How well do first-principles methods describe Mg3[BPO4(OH)3]2·6H2O (P-1)?

### Volume
| source | value | notes |
|---|---|---|
| measured | 8.28 Å³/atom | diffraction |
| r²SCAN+rVV10 | 8.03 Å³/atom | calculated |

### Density
| source | value | notes |
|---|---|---|
| measured | 2.204 g/cm³ | lüneburgite, triclinic, calculated from X-ray cell |
| r²SCAN+rVV10 | 2.27 g/cm³ | calculated |